Calculated properties

[DFT-r2SCAN] orthorhombic NbPtZn [Immm, No. 71]: density of states at the Fermi energy including spin-orbit interaction = 0.35 per eV per atom, binding energy per atom relative to free atoms (SOC included) = 4.89 eV atom⁻¹
[DFT-r2SCAN] tetragonal GaNi9Si2 [P4/mmm, No. 123]: Ni–Si nearest-neighbor distance = 2.42 Å, minimum Ni–Ni interatomic distance = 2.44 Å, Ni–Ga nearest-neighbor distance = 2.47 Å
[DFT-r2SCAN] monoclinic C3LiN3O3Sr [C2/c, No. 15]: V/N = 11 Å3/atom [measured: volume 10.94 Å³/atom (293 K, diffraction)]
[DFT-r2SCAN] tetragonal AuO2Y2 [I4/mmm, No. 139]: lightness in the CIE L*a*b* color space = 50, colour parameter a* = 41, CIELAB b* (+ yellow, − blue) = 1, chroma (C*ab) = 41
[DFT-r2SCAN] orthorhombic Ca2Ir5Si4 [Fmmm, No. 69]: Ir–Si nearest-neighbor distance = 2.36 Å, Ca–Si nearest-neighbor distance = 3.22 Å
[DFT-r2SCAN] monoclinic Au2In3La2 [C2/m, No. 12]: ε″ (interband, 0.5 eV) = 73, ε″ (interband, 0.75 eV) = 55, ε″ (interband, 1 eV) = 39, ε″ (interband, 1.25 eV) = 29, ε″ (interband, 1.5 eV) = 25, ε″ (interband, 2 eV) = 19
[DFT-r2SCAN] orthorhombic AgAu3Sn2 [Cmcm, No. 63]: density of states at the Fermi energy including spin-orbit interaction = 0.33 per eV per atom
[DFT-r2SCAN] RuPdCuGe [F-43m]: Bader partial charge averaged over Ru sites = -0.26 e, Bader partial charge averaged over Pd sites = -0.36 e, Bader partial charge averaged over Cu sites = 0.23 e, Bader partial charge averaged over Ge sites = 0.39 e